Computed values

## Al₆P₂As₃Sb (Pmm2), neutral vacancy on the P sublattice (site 2 of 2), 24-atom cell
HSE results
theoretical largest eigenvalue gap in the neighborhood of the Fermi level: 0.374 eV
theoretical electronic gap between occupied and empty levels: 0.000 eV

## copper zinc tin sulphide (I4̄), Ru substitutional on Sn, 1 in 4
DD-RSH-CAM results
theoretical largest eigenvalue gap in the neighborhood of the Fermi level: 1.591 eV
theoretical electronic gap between occupied and empty levels: 1.591 eV

## yttrium orthoniobate (P2/c), neutral interstitial O, 24-atom cell
HSEsol results
theoretical largest eigenvalue gap in the neighborhood of the Fermi level: 4.979 eV
theoretical electronic gap between occupied and empty levels: 4.979 eV
experiment: undoped YNbO4 (C2/c): band gap 4.1 eV (powder, absorption edge and luminescence excitation)

## ordered WS₀.₅Se₁.₅ (Pmm2)
HSE06+D3(BJ) results
theoretical largest eigenvalue gap in the neighborhood of the Fermi level: 1.367 eV
theoretical electronic gap between occupied and empty levels: 1.367 eV

## tetragonal potassium trifluoromanganate (I4/mcm), Fe substitutional on Mn, 1 in 8
HSE results
remark: doubtful
theoretical largest eigenvalue gap in the neighborhood of the Fermi level: 3.796 eV

## CsRbHgTe (F-43m)
DD-RSH-CAM results
theoretical largest eigenvalue gap in the neighborhood of the Fermi level: 2.879 eV
theoretical electronic gap between occupied and empty levels: 2.879 eV

## stannite-type Cu₂HgSiTe₄, Nb substitutional on Hg, 1 in 5
r²SCAN results
remark: doubtful: the moment doesn't fit the electron count, so bands are partly filled on this k-mesh
theoretical largest eigenvalue gap in the neighborhood of the Fermi level: 0.249 eV
theoretical electronic gap between occupied and empty levels: 0.000 eV

## Cu₂CdSiS₄ (Pmn2₁), Ta substitutional on Cd, 1 in 4
HSE results
theoretical largest eigenvalue gap in the neighborhood of the Fermi level: 1.357 eV
theoretical electronic gap between occupied and empty levels: 0.699 eV
M_tot per cell: 1 Bohr magnetons
largest atomic spin magnetic moment: 0.573 Bohr magnetons
experiment: undoped Cu2CdSiS4 (orthorhombic, Pmn21): band gap 2.45 eV